Q: What does LDA give for PbCdSe2 (P-6m2) (remark: without LO-TO splitting)?
A: The top zone-centre optical mode is 224 cm^-1.

Task: estimate the PBE+D3 result for PbHgS2 (R3m) (remark: doubtful: the cell is unstable against strain in DFT).
Answer: elastic stiffness coefficient c11 23.04 GPa, elastic stiffness coefficient c12 14.06 GPa, elastic stiffness coefficient c13 -2.89 GPa, elastic stiffness coefficient c33 71.87 GPa and elastic stiffness coefficient c44 -26.13 GPa

Q: What does HSE06@PBE give for γ-silicon nitride (P = 3 GPa)?
A: The calculated minimum vertical band gap is 4.806 eV.
Experiment gives Si3N4 (Fd-3m) at ambient pressure a band gap of 5.05 eV.

Q: What does PBEsol give for ordered GaAs0.875P0.125 (No. 156) (-1.6% (0001) biaxial strain)?
A: The unit-cell parameter a is 3.906 Å, the cell length c is 26.32 Å, the volumetric mass density is 5.316 g cm⁻³, the average nearest-neighbor distance is 2.406 Å, the shortest Ga–neighbor distance in the first coordination shell is 2.365 Å and the maximum distance from Ga to its first-shell neighbors is 2.455 Å.